We ran BEEF-vdW on Hg4Zn2Se5Te (P3m1) and found that its heat of formation is -0.2 eV/atom.
We ran HSE12s on Hf2W3Ni (C2) (at 8 GPa) and found that its calculated band gap is 0.0 eV.
We ran DFT-HSE06 on MgLa2SnO6 (R-3, no. 148) (in the MgLa2VO6 lattice) and found that its calculated band gap is 6.3 eV.
We ran DFT-HSE06 on Sn4Zr4CN (C2/m, no. 12) (remark: doubtful: it includes the strain energy of another functional's geometry) and found that its heat of formation is 0.3 eV/atom.
When ScInAl2N4 (P3m1, no. 156) is calculated with DFT-r2SCAN, the conduction-band effective mass is 0.31 m0.
We ran PET-OMAD-S (machine-learned potential) on Ba3Sr3Zn2CdGa3 (Imm2, no. 44) and found that its lowest optical-branch frequency at the BZ center (negative for an imaginary mode) is 30.67 cm^-1.
When VNbTaO6 (P42nm, no. 102) (in the ferromagnetic phase) is calculated with AM05, the D(E) averaged from about 0.4 eV below to about 0.4 eV above E_F is 0.406 states/eV per atom, the near-E_F spin polarization is 44.45 % and the max. atomic spin moment m_s is 2.193 μ_B.
We ran DFT-r2SCAN on ZnSnP14 (Pnma, no. 62) (under uniaxial strain of +1.5% in the [010] direction) and found that its mean atomic volume is 21 A^3/atom.
When PdNiF6 (R-3) (spins up-down-up-down) is calculated with DFT (LDA), the max. atomic spin moment m_s is 1.476 μ_B and the total energy relative to the ferromagnetically initialised calculation is 5.080 meV per Ni atom.
We ran PET-OMat-S (machine-learned potential) on Fe7Pt (Cmmm, no. 65) (under biaxial strain of +2% in the (010) plane) and found that its mean atomic volume is 13 A^3/atom.
We ran TPSS on CPb3 (Pmmn, no. 59) (remark: doubtful: it includes the strain energy of another functional's geometry) and found that its heat of formation is 0.9 eV/atom.
We ran DFT-r2SCAN on CrWMn2Rh12 (I4/mmm, no. 139) and found that its lattice parameter a is 7.627 Å, its lattice parameter c is 7.609 Å, its theoretical density is 11.86 g cm⁻³ and its average nearest-neighbor distance is 2.676 Å.
When PbGe9 (I-4m2, no. 119) (under biaxial strain of -0.5% in the (100) plane) is calculated with DFT-PBEsol, the D(E) averaged from about 0.2 eV below to about 0.2 eV above E_F is 0.084 states/eV per atom, the strain energy per atom is 0.472 meV/atom and the mean in-plane stress σ_∥ (positive = tensile) is -0.518 GPa.
We ran EAM (force field) on TiPdNi4 (F-43m, no. 216) and found that its lowest optical-branch frequency at the BZ center (negative for an imaginary mode) is 73.69 cm^-1.
When In2Ga3P5 (Imm2, no. 44) (under biaxial strain of +0.8% in the (100) plane) is calculated with DD-RSH-CAM, the calculated minimum direct energy gap is 1.792 eV. In the lab, Ga0.6In0.4P (alloy, F-43m) shows an optical gap of 1.85 eV (continuous film 3-3.5 nm thick on GaP(111), made by In ion implantation and annealing, optical absorption edge extrapolation).
We ran r2SCAN+D3(BJ) on W3S2Se4 (P3m1) (+1.5% uniaxial strain along [11-20]) and found that its mean atomic volume is 20 A^3/atom.
When Sn3ZrS3Se5 (P3m1, no. 156) is calculated with HSEsol, the calculated minimum direct energy gap is 1.641 eV.
We ran BEEF-vdW on Sc2PdGa2 (P4/mbm, no. 127) and found that its D(E) averaged from about 0.2 eV below to about 0.2 eV above E_F is 0.666 states/eV per atom.
We ran DFT-PBEsol on GdCuF6 (R-3m, no. 166) and found that its max. atomic spin moment m_s is 6.811 μ_B.
We ran DFT-r2SCAN on TiZr2C2 (Immm, no. 71) (under biaxial strain of +2% in the (001) plane) and found that its D(E) averaged from about 0.2 eV below to about 0.2 eV above E_F is 0.508 states/eV per atom, its strain energy per atom is 14.62 meV/atom and its mean in-plane stress σ_∥ (positive = tensile) is 7.836 GPa.
We ran DFT-HSE06 on LiSb3O4Br2 (Amm2) (-2% biaxial strain in the (100) plane) and found that its conduction-band effective mass is 0.56 m0.
When Ca2SbI (P3m1, no. 156) is calculated with AM05, the mean atomic volume is 38 A^3/atom.
We ran PET-OMAD-S (machine-learned potential) on W2Ru (I4/mmm, no. 139) and found that its heat of formation is 0.2 eV/atom.
We ran DFT-PBEsol on CuNiSbS3 (P212121) (+0.5% biaxial strain in the (001) plane) and found that its mean atomic volume is 18 A^3/atom.
When Cs3NbSe2Te2 (Fmm2, no. 42) is calculated with DFT-PBEsol, the conduction-band effective mass is 0.93 m0.
When hexagonal strontium nickelate (P63/mmc, no. 194) (under uniaxial strain of -3% in the [1-100] direction) is calculated with HISS (remark: doubtful), the conduction-band effective mass is 1.24 m0.
We ran MACE-MPA-0 (machine-learned potential) on neptunium trichloride (P63/m, no. 176) (under uniaxial strain of +1.5% in the [0001] direction) and found that its mean atomic volume is 26 A^3/atom. When unstrained NpCl3 (P63/m) is measured, the volume is 25.36 Å³/atom (diffraction).
When Cu3AsS3Se (Ama2, no. 40) is calculated with vdW-DF2 (remark: doubtful: it includes the strain energy of another functional's geometry), the heat of formation is -0.2 eV/atom.
When Ti3Re8Al (P3m1, no. 156) is calculated with DFT-PBEsol, the D(E) averaged from about 0.4 eV below to about 0.4 eV above E_F is 0.811 states/eV per atom.
When Co2PdCu2 (C2/m, no. 12) is calculated with EAM (force field) (remark: without LO-TO splitting), the ω_max(Γ) is 270 cm^-1.
When Hf3CuCo2 (P-3m1, no. 164) is calculated with DFT-PBEsol, the D(E) averaged from about 0.4 eV below to about 0.4 eV above E_F is 0.857 states/eV per atom, the near-E_F spin polarization is 0.23 % and the max. atomic spin moment m_s is 0.533 μ_B.
We ran DFT-PBEsol on Ag3HfF7 (Cm, no. 8) (uniaxial ε_[100] = +2.4%, ε_⊥ = 0) (remark: doubtful) and found that its hole conductivity effective mass (directional harmonic mean) is 5.644 m0.